GW (G0W0@PBE) run on orthorhombic BaSrZr2O6 (space group Pmm2, #25) finished: calculated smallest direct gap = 5.011 eV
GW (G0W0@PBE) run on trigonal Ge2Si (space group P3m1, #156) finished: calculated smallest direct gap = 1.387 eV
SCAN run on 2H-gallium monoarsenide finished: calculated smallest direct gap = 0.671 eV [measured: GaAs (F-43m): band gap = 1.42 eV (300 K, bulk)]
r²SCAN0 run on Ge7Si (space group P3m1), -2.25% uniaxial strain along [11-20] finished: calculated smallest direct gap = 1.559 eV
HSE06@PBE run on β-carborundum, +2% biaxial strain in the (001) plane, other dimensions held finished: calculated smallest direct gap = 5.679 eV [measured: unstrained SiC (cubic, F-43m): smallest direct gap = 6.0 eV (300 K)]
PBE0 run on cubic perovskite lead zirconium oxide finished: calculated smallest direct gap = 4.159 eV
HSE06@PBE run on Ga2AlAs3 (space group Imm2) finished: calculated smallest direct gap = 1.366 eV
rSCAN run on In4P3As (space group Cm), +1.5% biaxial strain in the (001) plane, other dimensions held finished: calculated smallest direct gap = 0.587 eV
HSE03 run on GeSb2STe3, two-dimensional (2D) nanosheet, -3% uniaxial strain in its plane, at right angles to a shortest lattice vector finished: calculated smallest direct gap = 0.491 eV
PBE0@PBE run on rhombohedral ordered In0.5Al1.5O3 (space group R3, #146), -1.5% biaxial strain in the (10-10) plane finished: calculated smallest direct gap = 6.089 eV
GW (G0W0@PBEsol) run on cubic dirubidium sulfide finished: calculated smallest direct gap = 4.010 eV
HSE06@PBE run on orthorhombic ordered Mg0.5Zn0.5O (space group Pmmn, #59), +1% biaxial strain in the (010) plane finished: calculated smallest direct gap = 4.686 eV [measured: Mg0.5Zn0.5O (alloy, P63mc): band gap = 4.5 eV (film)]
HSE06 run on monoclinic GeZn6O7 (space group C2/m, #12) finished: calculated smallest direct gap = 2.614 eV
LDA run on Ba2OS (space group R-3m), +1% biaxial strain in the (0001) plane finished: calculated smallest direct gap = 1.909 eV
HSE06@PBE run on α-Si3N4 (space group P31c), -1.2% uniaxial strain along [0001] finished: calculated smallest direct gap = 6.004 eV [measured: unstrained Si3N4 (P31c): optical gap = 5.6 eV (powder, diffuse reflectance edge)]
HSE06@PBE run on orthorhombic Sn2GeSiO8 (space group Imm2, #44) finished: calculated smallest direct gap = 3.603 eV
r²SCAN+D4 run on orthorhombic Cu2AlGaO4 (space group Imm2, #44) finished: calculated smallest direct gap = 1.850 eV
PBEsol run on rutile titanium(IV) oxide (space group P42/mnm, #136), -1.2% biaxial strain in the (100) plane finished: calculated smallest direct gap = 1.901 eV [measured: unstrained TiO2 (rutile, P42/mnm): smallest direct gap = 3.2 eV]
WC run on cubic ordered Cs0.25K0.75Cl (space group Pm-3m, #221), -0.8% biaxial strain in the (001) plane finished: calculated smallest direct gap = 4.607 eV
HSE06@PBE run on cubic Rb2PtH6 (space group Fm-3m, #225), on the lattice of Cs2PtH6 finished: calculated smallest direct gap = 5.105 eV
r2SCAN run on chalcopyrite cadmium germanium diarsenide (remark: doubtful: the gap is so narrow that the bands may be crossed or inverted) finished: calculated smallest direct gap = 0.076 eV [measured: band gap = 0.53 eV (0 K)]
HSE06@PBE run on monoclinic ordered Hf0.5Zr0.5O2 (space group Pc, #7), -1.5% biaxial strain in the (001) plane finished: calculated smallest direct gap = 6.206 eV
WC run on tetragonal Na2HgO2 (space group I4/mmm, #139) finished: calculated smallest direct gap = 1.807 eV
r2SCAN run on tetragonal LuYAl2O6 (space group P4/mmm, #123), on the lattice of LaYAl2O6 finished: calculated smallest direct gap = 4.080 eV
PBEsol0 run on FeSi-type ruthenium monosilicide, at 4.5 GPa (remark: doubtful: the step to a band edge, which was taken from another method's bands, may not hold here) finished: calculated smallest direct gap = 1.439 eV [measured: RuSi (P213) at ambient pressure: band gap = 0.26 eV (electrical transport)]
r²SCAN+rVV10 run on BeLa2Sb2Se (space group P-6m2) finished: calculated smallest direct gap = 0.871 eV
LDA run on SiGe (space group Pmm2) finished: calculated smallest direct gap = 0.488 eV
HSE06 run on monoclinic Sr4AlNbO8 (space group C2/m, #12) finished: calculated smallest direct gap = 3.962 eV
HSE06@PBE run on rhombohedral AlBN2 (space group R3m, #160), -0.5% uniaxial strain along [0001] finished: calculated smallest direct gap = 5.392 eV
r²SCAN+D3(BJ) run on monoclinic In4Ga4SSe7 (space group Pm, #6), +1.2% uniaxial strain along [010] finished: calculated smallest direct gap = 0.854 eV
HSE06@PBE run on Mg2ZnO3 (space group P-3m1), -2% biaxial strain in the (0001) plane finished: calculated smallest direct gap = 5.551 eV
BLYP run on M'-YTaO4 (space group P2/c) finished: calculated smallest direct gap = 4.264 eV [measured: YTaO4 (C2/c): optical gap = 5.0 eV (single crystal, absorption edge from Tauc plots of polarized transmittance)]